Within HSE06, Co substituting for Mn in Nb6MnAl (Pm-3) (1 in 4) is found to have a DOS within ~0.4 eV of EF of 0.513 states/eV per atom.
La substituting for Ba in BaCrS2 (P4/nmm) (1 in 8) was studied in PBEsol+DMFT, where its max. long-lived d moment (PM state) equals 4.408 Bohr magnetons and its largest instantaneous d-shell magnetic moment equals 4.479 Bohr magnetons.
Within r2SCAN, LiAl2Pt3Pd6 (C2/m, #12) is found to have a DOS within ~0.4 eV of EF of 0.742 states/eV per atom, a shear modulus (VRH average) of 58.56 GPa, an E_VRH of 158.8 GPa, a LiPtPd2–AlPtPd2 mixing energy (P4/mmm endmembers as reference) of -1.772 meV atom⁻¹, a Hill-averaged Poisson ratio of 0.356 and a longitudinal wave speed cL in a polycrystal of 4.616 km s⁻¹.
Within HSE06, a neutral Sc antisite on the Al site (ScAl) (site 3 of 4) in ordered Sc0.2Al0.8N (Cm, #8) (50-atom cell) is found to have a calculated widest DOS gap near the Fermi level EF of 4.127 eV and a calculated energy gap between occupied and unoccupied states of 4.127 eV. In experiments on Sc0.2Al0.8N (alloy, P63mc), the band gap is 5.0 eV (film, absorption edge from spectroscopic ellipsometry).
Ga2Te5 (I4/m, #87) was studied in PBEsol, where its calculated band gap equals 0.7 eV. Experiment gives Ga2Te5 (I4/m) a smallest direct gap of 1.36 eV (film, optical absorption corrected for scattering).
Within PBEsol, Pt at the Ir position (PtIr) in Mn4IrCoSi2 (P-4m2, #115) (1 in 4) is found to have a DOS within ~0.4 eV of EF of 0.667 states/eV per atom, a spin polarization near the Fermi level of 73.68 %, a net magnetic moment of the simulation cell (spin only) of 25 Bohr magnetons and a highest spin magnetic moment among all atomic sites of 2.691 Bohr magnetons.
Within rigid-ion Morse (force field), a (100)-oriented surface of ordered Mg0.5Zn0.5O (P-4m2, #115) (14.6 Å film) is found to have a surface energy of 1.3 J/m².
A (10-10)-oriented surface of CoAuCu4Sn6 (P-3m1, #164) (3.5 Å film) was studied in HISS (remark: doubtful), where its highest spin magnetic moment among all atomic sites equals 1.965 Bohr magnetons.
Within HSE06, a (010)-oriented surface of Y5TiN6 (C2/m, #12) (15.1 Å film) is found to have a calculated band gap of 0.0 eV.
Within r2SCAN, the (100) surface of V2MoB4 (Immm) (6.0 Å film) is found to have a surface energy of 3.6 J/m².
Within r2SCAN, ordered Hg0.25Zn0.75Te (Pmm2, #25) is found to have a length of lattice vector a of 4.391 angstrom, a b of 8.801 angstrom and a unit-cell parameter c of 6.236 angstrom.
A (11-20)-oriented surface of CsNiBr3 (P63/mmc, #194) (11.1 Å film) was studied in HSE06, where its calculated band gap equals 3.0 eV.